{"formula": "MgAl2N2", "sg": "P6_3/mmc", "xc": "r2SCAN meta-GGA", "atomic volume [Å³ per atom]": 11.2}
{"formula": "Zr3Be2PbSi2Bi", "sg": "P3m1", "xc": "r2SCAN meta-GGA", "atomic volume [Å³ per atom]": 19.0}
{"formula": "TaNb4S4", "sg": "Pm", "xc": "r2SCAN meta-GGA", "atomic volume [Å³ per atom]": 16.0}
{"formula": "LiFeCrO4", "sg": "Pnma", "xc": "r2SCAN+U", "atomic volume [Å³ per atom]": 10.5}
{"formula": "Ca3WO6", "sg": "P21/c", "xc": "r2SCAN meta-GGA", "atomic volume [Å³ per atom]": 12.8, "experiment": "volume = 12.91 Å³/atom (diffraction)"}
{"formula": "TlY3O6", "sg": "Ia-3", "xc": "HSE06 hybrid DFT", "atomic volume [Å³ per atom]": 14.8}
{"formula": "Zr2N2Te", "sg": "I4/mmm", "xc": "r2SCAN+rVV10", "atomic volume [Å³ per atom]": 17.3}
{"formula": "Li6LaSb3", "sg": "R-3m", "xc": "r2SCAN meta-GGA", "atomic volume [Å³ per atom]": 21.0}
{"formula": "BaIn2Al2", "sg": "I4/mmm", "xc": "r2SCAN+rVV10", "atomic volume [Å³ per atom]": 26.4}
{"formula": "Sc2BrF5", "sg": "P4/mmm", "xc": "r2SCAN meta-GGA", "atomic volume [Å³ per atom]": 18.9}
{"formula": "LiCaZnSiC6", "sg": "P-3m1", "xc": "r2SCAN meta-GGA", "atomic volume [Å³ per atom]": 12.4}
{"formula": "Ba3AcAl8", "sg": "Pmma", "xc": "r2SCAN meta-GGA", "atomic volume [Å³ per atom]": 27.0}
{"formula": "CsK2Pd4Sn2", "sg": "Fmm2", "xc": "DFT (PBEsol)", "atomic volume [Å³ per atom]": 35.2}
{"formula": "SrPb2NdGaTi3O12", "sg": "P1", "xc": "r2SCAN meta-GGA", "atomic volume [Å³ per atom]": 12.8}
{"formula": "Zr4Si4As2SeS", "sg": "P4/nmm", "xc": "r2SCAN meta-GGA", "atomic volume [Å³ per atom]": 18.0}
{"formula": "SbSeBr", "sg": "P321", "xc": "r2SCAN+D4", "atomic volume [Å³ per atom]": 31.8}
{"formula": "Ni3PtN", "sg": "Pm-3m", "xc": "DFT (PBEsol)", "atomic volume [Å³ per atom]": 10.5}
{"formula": "TbLu3Br6", "sg": "C2/m", "xc": "r2SCAN+rVV10", "atomic volume [Å³ per atom]": 29.4}
{"formula": "Co2NiSi6", "sg": "Immm", "xc": "r2SCAN meta-GGA", "atomic volume [Å³ per atom]": 12.6}
{"formula": "Ra4TiO6", "sg": "R-3c", "xc": "r2SCAN meta-GGA", "atomic volume [Å³ per atom]": 19.0}
{"formula": "BaMg3ZnTe5", "sg": "P2_13", "xc": "r2SCAN+rVV10", "atomic volume [Å³ per atom]": 33.7}
{"formula": "TbY2Au2As4", "sg": "C2/m", "xc": "r2SCAN meta-GGA", "atomic volume [Å³ per atom]": 23.0}
{"formula": "TaW2ReAs", "sg": "P4/nmm", "xc": "r2SCAN meta-GGA", "atomic volume [Å³ per atom]": 16.1}
{"formula": "Cs3Ga13As10", "sg": "P4_2/mmc", "xc": "r2SCAN meta-GGA", "atomic volume [Å³ per atom]": 24.4}